Computed values

AM05 predicts that κ-Fe3AlC [No. 221] has a V/N of 10.1 Å^3/atom. When MoSi2 (I4/mmm) is measured, the volume is 13.42 Å³/atom (diffraction). r²SCAN+D3(BJ) gives β-MoSi2 [P6222] a V/N of 13.1 Å^3/atom. PET-MAD-S 1.6 (machine-learned potential) predicts that BaCa3F4Cl4 [I4mm] has a V/N of 19.0 Å^3/atom. SevenNet-l3i5 (machine-learned potential) gives monoclinic Hf2 Ni1 Pt5 Si8 [No. 6] a V/N of 15.8 Å^3/atom. GFN1-xTB (tight binding) gives normal spinel magnesium gallate a V/N of 11.0 Å^3/atom. PET-MAD-S 1.6 (machine-learned potential) predicts that hexagonal In2 Mg3 Zn1 [No. 189] has a V/N of 21.2 Å^3/atom. PBE predicts that tetragonal Ge3 Ir1 La1 [No. 107] has a V/N of 20.3 Å^3/atom. PET-MAD-S 1.6 (machine-learned potential) gives HfNF [P-1] a V/N of 13.5 Å^3/atom. As measured, LaGaO3 (Pnma) has a volume of 11.74 Å³/atom (diffraction). MACE-MPA-0 (machine-learned potential) predicts that orthorhombic lanthanum gallate [No. 62] has a V/N of 12.2 Å^3/atom. PBE+D3 predicts that monoclinic Bi2 In1 S6 Sb1 [No. 8] has a V/N of 25.0 Å^3/atom. PET-OMat-S (machine-learned potential) predicts that orthorhombic Ge1 Mo1 Si3 W1 [No. 38] has a V/N of 14.0 Å^3/atom. MACE-MPA-0 (machine-learned potential) gives InAlGa2Sb4 [Pmm2] a V/N of 31.3 Å^3/atom. PBE+D3(BJ) predicts that rhombohedral Nb1 S4 Te4 W3 [No. 160] has a V/N of 20.8 Å^3/atom. r2SCAN gives Heusler NbNi2Al a V/N of 13.1 Å^3/atom. PET-OMat-S (machine-learned potential) gives B20 CoSi [P213] a V/N of 10.9 Å^3/atom. PBEsol gives W2C [Pbcn] a V/N of 12.3 Å^3/atom. PBEsol predicts that GeSi2C2Sn [Cm] has a V/N of 15.1 Å^3/atom. Experiment gives HfSiTe (P4/nmm) a volume of 21.84 Å³/atom (diffraction). PBE gives HfSiTe [P4/nmm] a V/N of 23.1 Å^3/atom. PET-OMat-S (machine-learned potential) predicts that YSc2InAlN5 [Imm2] has a V/N of 11.9 Å^3/atom. PBE gives rhombohedral Pb2 S1 Se1 [No. 166] a V/N of 28.5 Å^3/atom. PET-OMAD-S (machine-learned potential) gives monoclinic Cd2 Hg1 S5 Zn2 [No. 8] a V/N of 22.4 Å^3/atom. PBE gives monoclinic As2 Cr1 Cs1 Te7 [No. 5] a V/N of 42.0 Å^3/atom. In the lab, CaCd2As2 (P-3m1) shows a volume of 23.99 Å³/atom (diffraction). PBEsol predicts that CaCd2As2 [P-3m1] has a V/N of 23.4 Å^3/atom. GFN1-xTB (tight binding) predicts that monoclinic Ge8 Pb1 Si3 Sn2 [No. 8] has a V/N of 25.7 Å^3/atom. PBE predicts that trigonal Cd1 Te2 Zn1 [No. 156] has a V/N of 32.9 Å^3/atom. PBE predicts that orthorhombic Ge1 O4 Ti1 [No. 65] has a V/N of 10.2 Å^3/atom. As measured, NiZn (P4/mmm) has a volume of 12.19 Å³/atom (diffraction). PET-OMat-S (machine-learned potential) gives tetragonal NiZn a V/N of 12.0 Å^3/atom. PBE+D3 gives Hg2In [I4/mmm] a V/N of 26.2 Å^3/atom. In experiments on Fe1 Ni1 (P4/mmm), the volume is 11.49 Å³/atom (diffraction). SevenNet-0 (machine-learned potential) predicts that monoclinic Fe1 Ni1 [No. 12] has a V/N of 11.1 Å^3/atom. PBEsol predicts that orthorhombic Ca3 Cd1 Mg1 O5 [No. 44] has a V/N of 12.7 Å^3/atom. r2SCAN gives monoclinic Cu6 Ni1 [No. 12] a V/N of 11.3 Å^3/atom. SevenNet-0 (machine-learned potential) gives tetragonal Al4 Co3 Ru1 [No. 123] a V/N of 12.2 Å^3/atom.